Simulation summary

Pd4S (P-421c) (+3.6% uniaxial strain along [100]) was studied in HSE03 (remark: without LO-TO splitting), where its highest zone-center phonon frequency equals 363 cm-1. cubic Sn3P4 (P-43m) was studied in PET-OMAD-S (machine-learned potential) (remark: without LO-TO splitting), where its highest zone-center phonon frequency equals 400 cm-1. cubic NaCdIrH6 (F-43m) was studied in DFT (LDA) (remark: without LO-TO splitting), where its highest zone-center phonon frequency equals 2096 cm-1. Within DFT-r2SCAN, rhombohedral BeCd2ZnTe4 (R3m) ((0001) biaxial strain, ε = +1%) (remark: without LO-TO splitting) is found to have a highest zone-center phonon frequency of 460 cm-1. SnGePb4 (P3m1) was studied in DFT-r2SCAN (remark: without LO-TO splitting), where its highest zone-center phonon frequency equals 220 cm-1. orthorhombic TaNbNi (Ima2) was studied in DFT-PBEsol (remark: without LO-TO splitting), where its highest zone-center phonon frequency equals 333 cm-1. Within N12-SX, tetragonal MgAg2SiSe4 (I-42m) (remark: without LO-TO splitting) is found to have a highest zone-center phonon frequency of 426 cm-1. Within MACE-MPA-0 (machine-learned potential), trigonal Gd3As2Bi (P-3m1) (remark: without LO-TO splitting) is found to have a highest zone-center phonon frequency of 172 cm-1. Within DFT (LDA), orthorhombic Pb5Se3Te2 (Immm) (under 4 GPa pressure) (remark: without LO-TO splitting) is found to have a highest zone-center phonon frequency of 153 cm-1. rock-salt ZnO (Fm-3m) (+1% uniaxial strain along [001], other dimensions held) was studied in rigid-ion Morse (force field) (remark: without LO-TO splitting), where its highest zone-center phonon frequency equals 332 cm-1. When ZnO (P63mc) is measured, the highest zone-centre phonon is 552 cm⁻¹ (the silent B1 mode, at 10 K, by inelastic neutron scattering, on a single crystal). Within DFT-r2SCAN, B19 WIr ((100) biaxial strain, ε = +1.5%) (remark: without LO-TO splitting) is found to have a highest zone-center phonon frequency of 180 cm-1. monoclinic In2Ge2ScGaS6 (C2) was studied in PET-MAD-S 1.6 (machine-learned potential) (remark: without LO-TO splitting), where its highest zone-center phonon frequency equals 287 cm-1. Within DFT-r2SCAN, infinite-layer SrCuO2 (remark: without LO-TO splitting) is found to have a highest zone-center phonon frequency of 515 cm-1. Experimentally, SrCuO2 (Cmcm) has a highest zone-centre phonon of 580 cm⁻¹ (single crystal, polarized far-infrared reflectivity fit). trigonal NaLiBe2Sb2 (P-3m1) was studied in DFT-PBEsol (remark: without LO-TO splitting), where its highest zone-center phonon frequency equals 482 cm-1. BaCaCu2P2 (P-3m1) was studied in DFT-PBEsol (remark: without LO-TO splitting), where its highest zone-center phonon frequency equals 278 cm-1. tetragonal Rb2CdF2Cl2 (I4/mmm) (under 1.5 GPa pressure) was studied in vdW-DF3-opt2 (remark: without LO-TO splitting), where its highest zone-center phonon frequency equals 350 cm-1.